## Ba<sub>3</sub>BiGaO<sub>2</sub>Sr<sub>3</sub> (P-4m2, No. 115)
SevenNet-l3i5 (machine-learned potential) results
E<sub>f</sub>: -1.39 eV atom⁻¹

## ordered HgS$_{0.125}$Se$_{0.125}$Te$_{0.75}$ (#25)
MACE-MPA-0+D3(BJ) (machine-learned potential) results
E<sub>f</sub>: -0.11 eV atom⁻¹

## GaAl2As3 (Imm2)
DFT-PBEsol results
E<sub>f</sub>: -0.39 eV atom⁻¹

## ZrHf5N6 (C2/m)
PET-MAD-S 1.6 (machine-learned potential) results
E<sub>f</sub>: -1.92 eV atom⁻¹

## GeSiO4 (Pc)
SevenNet-l3i5 (machine-learned potential) results
E<sub>f</sub>: -2.19 eV atom⁻¹

## Cl<sub>4</sub>FeMn (C2/m, No. 12)
rVV10 results
E<sub>f</sub>: -1.05 eV atom⁻¹

## CoGePtSi (P4mm, No. 99)
DFT (LDA) results
remark: doubtful: it includes the strain energy of another functional's geometry
E<sub>f</sub>: -0.38 eV atom⁻¹

## AlLa<sub>2</sub>Pt<sub>3</sub> (R-3m, No. 166)
DFT-PBE results
remark: doubtful: it includes the strain energy of another functional's geometry
E<sub>f</sub>: -1.05 eV atom⁻¹

## MnP-type platinum silicide
DFT-PBEsol results
E<sub>f</sub>: -0.73 eV atom⁻¹
experimental value: formation enthalpy -120 kJ/mol (298.15 K)

## Br<sub>6</sub>NiSn (R3, No. 146)
PW91 results
remark: doubtful: it includes the strain energy of another functional's geometry
E<sub>f</sub>: -0.66 eV atom⁻¹

## InGaP2 (R-3m)
DFT (LDA) results
remark: doubtful: it includes the strain energy of another functional's geometry
E<sub>f</sub>: -0.02 eV atom⁻¹

## InGaSSe (R3m), sheet, 1 layer
DFT (LDA) results
remark: doubtful: it includes the strain energy of another functional's geometry
E<sub>f</sub>: -0.55 eV atom⁻¹

## RhCo2Ni (Pmm2)
AM05 results
remark: doubtful: it includes the strain energy of another functional's geometry
E<sub>f</sub>: 0.06 eV atom⁻¹

## vulcanite (copper monotelluride) (Pmmn, No. 59)
PBE+D3 results
E<sub>f</sub>: 0.01 eV atom⁻¹
experimental value: formation enthalpy -6 kcal/mol, or -0.13 eV/atom (298 K)

## LaRbSi<sub>4</sub> (C222<sub>1</sub>, No. 20)
DFT-PBE results
remark: doubtful: it includes the strain energy of another functional's geometry
E<sub>f</sub>: -0.16 eV atom⁻¹

## 1T-hafnium disulfide (P-3m1, No. 164)
MACE-MPA-0+D3(BJ) (machine-learned potential) results
E<sub>f</sub>: -1.70 eV atom⁻¹

## Nb<sub>2</sub>S<sub>4</sub>Se<sub>4</sub>SnW (Pmm2, No. 25)
DFT (r2SCAN) results
remark: doubtful: it includes the strain energy of another functional's geometry
E<sub>f</sub>: -0.65 eV atom⁻¹

## Mo<sub>2</sub>O<sub>9</sub>W (Cmmm, No. 65)
DFT (r2SCAN) results
E<sub>f</sub>: -2.06 eV atom⁻¹

## Al<sub>2</sub>AsGa<sub>2</sub>Sb<sub>3</sub> (R3m, No. 160)
DFT-PBE results
remark: doubtful
E<sub>f</sub>: -0.17 eV atom⁻¹

## MgO<sub>6</sub>SiSnZn (R3, No. 146)
MACE-MPA-0 (machine-learned potential) results
E<sub>f</sub>: -2.23 eV atom⁻¹

## Al<sub>2</sub>AsBi (R3m, No. 160)
PBE+D3(BJ) results
remark: doubtful: it includes the strain energy of another functional's geometry
E<sub>f</sub>: -0.05 eV atom⁻¹

## C<sub>2</sub>Si<sub>2</sub>Sn (Cm, No. 8)
DFT (LDA) results
remark: doubtful: it includes the strain energy of another functional's geometry
E<sub>f</sub>: 0.52 eV atom⁻¹

## AlIn2Ga3As6 (P31m)
DFT (r2SCAN) results
E<sub>f</sub>: -0.44 eV atom⁻¹

## ordered BaSe<sub>1.5</sub>S<sub>0.5</sub> (Pc, No. 7)
WC results
E<sub>f</sub>: -1.53 eV atom⁻¹

## Cu<sub>5</sub>Ni (C2/m, No. 12)
SevenNet-0 (machine-learned potential) results
E<sub>f</sub>: 0.02 eV atom⁻¹

## HfSe<sub>4</sub>Ta (P2/m, No. 10), 2D sheet, 1L
optB88-vdW results
remark: doubtful: it includes the strain energy of another functional's geometry
E<sub>f</sub>: -0.99 eV atom⁻¹

## AlAs<sub>8</sub>Ga<sub>5</sub>In<sub>2</sub> (Cm, No. 8)
DFT (LDA) results
E<sub>f</sub>: -0.30 eV atom⁻¹

## Ge<sub>8</sub>NiTiW<sub>2</sub> (Pm, No. 6)
LAK results
remark: doubtful: it includes the strain energy of another functional's geometry
E<sub>f</sub>: 0.11 eV atom⁻¹

## FeTeSe (Pmn21)
PET-OMat-S (machine-learned potential) results
E<sub>f</sub>: -0.25 eV atom⁻¹

## GaLi<sub>2</sub>Rh (F-43m, No. 216)
DFT-PBE results
remark: doubtful: it includes the strain energy of another functional's geometry
E<sub>f</sub>: -0.46 eV atom⁻¹

## COV<sub>2</sub> (R-3m, No. 166)
DFT-PBEsol results
E<sub>f</sub>: -1.27 eV atom⁻¹

## C<sub>2</sub>N<sub>3</sub>Ti<sub>5</sub> (R-3m, No. 166)
DFT-PBE results
remark: doubtful: it includes the strain energy of another functional's geometry
E<sub>f</sub>: -1.56 eV atom⁻¹